{"formula": "tantalum pentoxide(0 1 0)", "sg": "Cmmm, No. 65", "case": "19.7 Å film", "xc": "PBE0@PBE", "VBM depth below vacuum [eV]": 7.24}
{"formula": "matlockite-type BaFBr", "case": "neutral Br self-interstitial (Brᵢ), 24-atom cell", "xc": "PBEsol", "remark": "doubtful", "total spin magnetic moment of the cell [μ_B]": 0.333, "maximum spin magnetic moment on a single atom [μ_B]": 0.111}
{"formula": "TiNiGe", "sg": "Pnma, No. 62", "case": "neutral Ge vacancy defect (Vac(Ge)), 24-atom cell, from the pure elements", "xc": "PET-OMat-S (machine-learned potential)", "ΔE_f [eV]": 2.98}
{"formula": "TiMoTe₄", "sg": "Pmn2₁, No. 31", "case": "2D sheet, 2 layers", "xc": "r2SCAN+D3(BJ)", "theoretical band gap [eV]": 0.00}
{"formula": "clinocervantite (antimony tetroxide)", "case": "(0 0 1)-oriented surface, 6.5 Å film", "experimental value": "bulk SbO2 (phase not stated): optical gap = 2.95 eV (UV spectroscopy)", "xc": "LDA", "theoretical band gap [eV]": 0.00}
{"formula": "TiW₃(1 0 0)", "sg": "C2/m, No. 12", "case": "8.9 Å film", "xc": "r2SCAN", "electronic DOS in a window of about ±0.2 eV centered on the Fermi energy [states/eV per atom]": 0.911}
{"formula": "W2Se3Te", "sg": "C2/m", "case": "sheet, 2 layers", "xc": "vdW-DF-cx", "CBM effective mass [m_0]": 0.51}
{"formula": "lithium hexafluoroferrate", "sg": "P3̄1m, No. 162", "case": "neutral Li vacancy defect (Vac(Li)) (site 1 of 2), 30-atom cell", "xc": "WC", "theoretical largest gap near E_F [eV]": 1.099, "theoretical E_LUMO − E_HOMO [eV]": 0.000}
{"formula": "K₄HgP₂(112̄0)", "sg": "R3̄m, No. 166", "case": "14.0 Å film", "xc": "r2SCAN", "remark": "doubtful: it includes the strain energy of another functional's geometry", "γ_surf [J m⁻²]": 0.34}
{"formula": "Hf2ZrCN2", "sg": "Imm2", "case": "neutral Hf vacancy (site 2 of 2), under -1% of biaxial strain in the (001) plane (on the ordered crystal's own axes), 30-atom cell, from the pure elements", "xc": "vdW-DF-cx", "remark": "doubtful: it includes the strain energy of another functional's geometry", "ΔE_f [eV]": 4.55}
{"formula": "NaSb", "sg": "P21/c", "case": "(001) surface, 5.5 Å film", "xc": "LDA", "VBM depth below vacuum [eV]": 3.88}
{"formula": "MgPt₃N₃F₃", "sg": "Pm, No. 6", "xc": "LDA", "electronic DOS in a window of about ±0.4 eV centered on the Fermi energy [states/eV per atom]": 0.339}
{"formula": "Mo2SSe3", "sg": "P-6m2", "case": "Sb substituting for Mo (site 1 of 3), 1 in 12", "xc": "PBE+rVV10L", "remark": "doubtful: it includes the strain energy of another functional's geometry", "energy of substitution [eV]": 4.41}
{"formula": "GaAlIn₃Sb₅", "sg": "Cm, No. 8", "xc": "r2SCAN", "average bond length from Al to its 4 closest atoms [Å]": 2.691, "average bond length from In to its 4 closest atoms [Å]": 2.827}
{"formula": "Bi₃SbTe₆", "case": "Mg on the Bi site (Mg(Bi)) (site 2 of 3) in a sheet, 1 in 6", "xc": "PBEsol", "energy of substitution [eV]": -0.48}
{"formula": "ordered ZrS₁.₅Te₀.₅", "sg": "P3m1, No. 156", "case": "neutral Zr vacancy defect (Vac(Zr)) (3-fold site), 24-atom cell", "xc": "PBE+D3(BJ)", "average outward relaxation of the first-neighbor shell around the defect [Å]": -0.077, "maximum atomic displacement in the host lattice [Å]": 0.306}
{"formula": "iron palladium", "sg": "R3̄m, No. 166", "case": "Ru on the Fe site (Ru(Fe)), 1 in 16", "xc": "PET-OMat-S (machine-learned potential)", "energy of substitution [eV]": 0.70}
{"formula": "WMoSe4", "sg": "Pmma", "case": "sheet, 2 layers", "xc": "vdW-DF-cx", "VBM depth below vacuum [eV]": 5.13}
{"formula": "B2 ruthenium aluminide", "case": "neutral Ru vacancy defect (Vac(Ru)), 32-atom cell, Al-rich", "xc": "r2SCAN+SOC", "ΔE_f [eV]": 0.27}
{"formula": "zinc blende Si₀.₅Ge₀.₅(1 1 0)", "case": "5.9 Å film, hydrogen-capped", "xc": "PET-OMat-S (machine-learned potential)", "surface formation energy with respect to the bulk and H₂ molecules [J m⁻²]": 0.150}
{"formula": "ordered Ga₀.₅Al₀.₅N(112̄0)", "sg": "P3m1, No. 156", "case": "6.3 Å film", "xc": "LDA", "remark": "doubtful: it includes the strain energy of another functional's geometry", "γ_surf [J m⁻²]": 2.37}
{"formula": "potassium yttrium tetrafluoride", "sg": "R3̄m, No. 166", "xc": "PBEsol", "minimum optical phonon frequency ω_min at the Γ point (imaginary modes negative) [cm⁻¹]": 88.93}
{"formula": "KNaSbNbO₆", "sg": "F4̄3m, No. 216", "xc": "PBE", "formation enthalpy [eV atom⁻¹]": -2.04}
{"formula": "WMoS2Te2", "sg": "Cm", "case": "sheet, 1 layer", "xc": "vdW-DF2", "remark": "doubtful: it includes the strain energy of another functional's geometry", "formation enthalpy [eV atom⁻¹]": -0.19}
{"formula": "CsRbSnBr₆", "sg": "F4̄3m, No. 216", "xc": "HSE06@PBE", "remark": "doubtful", "theoretical largest gap near E_F [eV]": 2.296}
{"formula": "InAlP2", "sg": "P3m1", "case": "(11-20) surface, 4.0 Å film", "experimental value": "In0.5Al0.5P (zincblende random alloy, F-43m): smallest direct gap = 2.6 eV (film, low-temperature optical absorption)", "xc": "HSE06", "theoretical E_g^dir [eV]": 2.953}
{"formula": "BaZnAsF", "sg": "P4/nmm, No. 129", "case": "Te on the As site (Te(As)), 25% Te", "xc": "r2SCAN", "a [Å]": 4.422, "c-axis length [Å]": 9.135, "mean distance between the dopant and its 4 nearest neighbours [Å]": 2.817, "change in average atomic volume [%]": 4.189}
{"formula": "ordered Mg₂Si₀.₅Ge₀.₅(112̄0)", "sg": "R3̄m, No. 166", "case": "9.0 Å film", "xc": "MS2", "remark": "doubtful: it includes the strain energy of another functional's geometry", "γ_surf [J m⁻²]": 0.84}
{"formula": "Ti₄CS", "sg": "I4̄m2, No. 119", "xc": "PET-OMat-S (machine-learned potential)", "atomic volume [Å³ per atom]": 15.4}
{"formula": "MgCd₂Se₃(101̄0)", "sg": "P6₃mc, No. 186", "case": "3.8 Å film", "xc": "PBE", "γ_surf [J m⁻²]": 0.24}
{"formula": "ordered Sb₂Se₀.₅Te₂.₅", "sg": "Cm, No. 8", "case": "2D sheet, 2 layers", "xc": "PBE+D3(BJ)", "remark": "doubtful", "VBM depth below vacuum [eV]": 4.94}
{"formula": "Pb₆S₃Se₂Te(1 0 0)", "sg": "C2/m, No. 12", "case": "19.2 Å film", "xc": "PBE", "remark": "doubtful: it includes the strain energy of another functional's geometry", "γ_surf [J m⁻²]": 0.35}